When YBiThTe2 (space group R3m) is calculated with r2SCAN+D4, the volume is 37 Å3/atom. When CuZnScS3 (space group R3m) is calculated with an optimally tuned hybrid with spin-orbit coupling, the calculated energy gap is 2.3 eV. Experiment gives Tl3TaS4 (I-43m) a volume of 28.20 Å³/atom (diffraction). We ran r2SCAN+rVV10 on Tl3TaS4 (space group I-43m) and found that its volume is 28 Å3/atom. When the (10-14) surface of Sc3InO6 (space group R3) is calculated with r²SCAN, the surface formation energy is 1.6 J m⁻². When the (111) face of Ir8Zn24B (space group P-1) (slab: large) is calculated with RPBE, the chlorine adsorption energy calculated with the RPBE functional is -1.51 eV, the *OH adsorption energy ΔE from RPBE is -0.77 eV and the ΔE_Cl* − ΔE_OH* from RPBE is -0.74 eV. When Zn3Au2O6 (space group Cccm) is calculated with r²SCAN, the volume is 14 Å3/atom. When the (0001) face of Ba3Rh2O9 (space group P63/mmc) is calculated with r²SCAN, the ionization potential is 5.5 eV. When the (0001) surface of YAl3C3 (space group P-31m) is calculated with r²SCAN, the ionization potential is 1.6 eV. When Bi12Ga11BO48 (space group Cmmm) is calculated with HSE, the calculated energy gap is 0.9 eV. We ran r2SCAN+rVV10 on CuAu-ordered InGaSb2 and found that its bulk modulus B_0 is 50 GPa. When Au2Al3Ge (space group Pn-3m) is calculated with r²SCAN, the ΔE_f is -0.3 eV atom⁻¹. When Ga2SbS2 (space group P3) is calculated with HSE, the calculated minimum vertical gap between the valence and conduction bands is 1.50 eV and the calculated E_g^SOC is 1.24 eV.